Computed values

HSE06+D3(BJ) gives VS2H [R3m] an average volume per atom of 12.1 Å³ per atom.

PBEsol gives ordered CoPSe0.75S0.25 [R3] (lattice fixed to that of Rh4P4Se3S) an electron band mass of 0.69 m₀.

AK13 gives AlIn3Sc2N6 [P3m1] a mean electronic dielectric constant ε∞ of 7.798, a directionally averaged long-wavelength refractive index of 2.792 and a signed birefringence (nε − nω) of -0.006.

MACE-MPA-0+D3(BJ) (machine-learned potential) predicts that β-V2O5 [P21/m] (+2% uniaxial strain along [010]) has an average volume per atom of 11.7 Å³ per atom. Experimentally, unstrained V2O5 (Pmmn) has a volume of 12.80 Å³/atom (292 K, diffraction).

PET-MAD-S 1.6 (machine-learned potential) predicts that Sc3Y3AsTe5 [Cm] has a Voigt–Reuss–Hill shear modulus of 27.35 GPa, a Young's modulus (Voigt–Reuss–Hill average) of 70.92 GPa, a Poisson's ratio νH in the Hill approximation of 0.296, a vL (polycrystal) of 4.055 km/s, a polycrystalline transverse sound velocity of 2.181 km/s and a Debye temperature from elastic constants of 242.2 K.

PBEsol gives Zn4CdMgS6 [P3m1] a Debye temperature from elastic constants of 312.1 K.

rev-vdW-DF2 gives La2S2Te [R3m] an average volume per atom of 31.5 Å³ per atom.

PET-OMat-S (machine-learned potential) predicts that CoCuCl3Br [P1] has an E_form of -0.69 eV/atom.

TASK gives ordered Mg0.2Zn0.8Se0.8Te0.2 [Imm2] a calculated band gap of 2.69 eV.

r2SCAN predicts that C15 Al2Pu (remark: not the ground state) has a magnetization M of 1.92 μ_B/atom.

PBEsol gives Mn5FePt2Ni8 [P-1] (-1% biaxial strain in the (001) plane) a longest center-to-vertex distance in the Ni coordination polyhedron of 2.668 Å and a strain component in the direction normal to (001) of 1.008 %.

HSE06 predicts that YVNO [P4/mmm] has a largest single-site spin moment (m_max) of 2.520 μ_B.

r2SCAN-L gives PtZrHfTe6 [P3m1] (remark: doubtful: it includes the strain energy of another functional's geometry) an E_form of -0.78 eV/atom.

MS-PBEl gives Sn4Ag3LiBa2 [P-4m2] an E_form of -0.47 eV/atom.

PET-OMAD-S (machine-learned potential) gives AlAgS2 [R3m] a Debye temperature from elastic constants of 329.1 K.

rev-vdW-DF2 predicts that Pt2YGe2 [P4/nmm] (external pressure of 9 GPa) has an average volume per atom of 17.6 Å³ per atom.

vdW-DF gives Ga2Ag2Y [I4/mmm] (external pressure of 7.5 GPa) an electronic DOS in a window of about ±0.2 eV centered on the Fermi energy of 0.510 states/eV per atom.

PBEsol gives IrSr2O4 [I4/mmm] (remark: doubtful) an average volume per atom of 13.6 Å³ per atom. When IrSr2O4 (I41/acd) is measured, the volume is 13.89 Å³/atom (diffraction).

r2SCAN predicts that tetragonal Zn3P2 (under uniaxial strain of +2.4% in the [001] direction, other dimensions fixed) has a mean NN distance of 2.353 Å, a shortest P nearest-neighbour distance of 2.324 Å and a longest center-to-vertex distance in the P coordination polyhedron of 2.628 Å.

vdW-DF-C09 gives body-centered cubic Nb (applied [110]–[001] shear of +3.6%) a calculated band gap of 0.00 eV. Measurements on unstrained Nb (Im-3m) find a band gap of 0 eV (a metal, no gap).

r2SCAN predicts that CrFrTe2 [R-3m] has an electron band mass of 0.26 m₀.

HISS gives Ir2Cr [Cmcm] a calculated band gap of 0.00 eV.

WC gives Ti3Ga [I4/mmm] an electronic DOS in a window of about ±0.2 eV centered on the Fermi energy of 0.959 states/eV per atom and a ⟨vF⟩ of 2.483 10⁵ m/s.

r2SCAN gives IrV7 [I4/mmm] an a-axis length of 4.210 Å, a cell length c of 11.92 Å, a ρ of 8.630 g cm⁻³ and a mean NN distance of 2.554 Å.

PET-MAD-S 1.6 (machine-learned potential) predicts that AlIn6As6P [R3m] (biaxial ε∥ = -2%, (0001) plane) has an energy difference ΔE with respect to the unstrained lattice of 8.542 meV atom⁻¹ and a mean in-plane stress σ∥ (positive = tensile) of -2.586 GPa.

SCAN predicts that GaAlO3 [Pnma] (remark: doubtful: it includes the strain energy of another functional's geometry) has an E_form of -2.66 eV/atom.

HSE06 gives CoCu2GeSe4 [I-42m] (remark: not the ground state) a magnetization M of 0.37 μ_B/atom.

r2SCAN gives Ag2BiSbO4 [C2] (on the lattice of K2BiSbO4) a reciprocal of the direction-averaged inverse hole effective mass of 1.433 m₀.

r2SCAN gives β-TaNO [P2_1/c] (external pressure of 10 GPa) an electron band mass of 0.80 m₀.

PBEsol predicts that Ga4CdSb4S [R3m] ([11-20] axis strained uniaxially by +0.8%) has an average volume per atom of 28.0 Å³ per atom.

SevenNet-0 (machine-learned potential) predicts that Ni3Hf3Ge2Si [P-62m] ((10-10)-plane biaxial strain: +3.6%, cell clamped out of plane) has an energy difference ΔE with respect to the unstrained lattice of 39.35 meV atom⁻¹ and a mean in-plane stress σ∥ (positive = tensile) of 10.93 GPa.

r2SCAN gives Cu3LiNa2C6 [R32] an E_onset (α = 10 μm⁻¹) of 2.161 eV, a reflectance at 589 nm of 22.85 %, an index of refraction at 589 nm of 2.775, an Im(ñ) at 589 nm of 0.370, an index of refraction at 193 nm of 1.428 and an Im(ñ) at 193 nm of 0.518.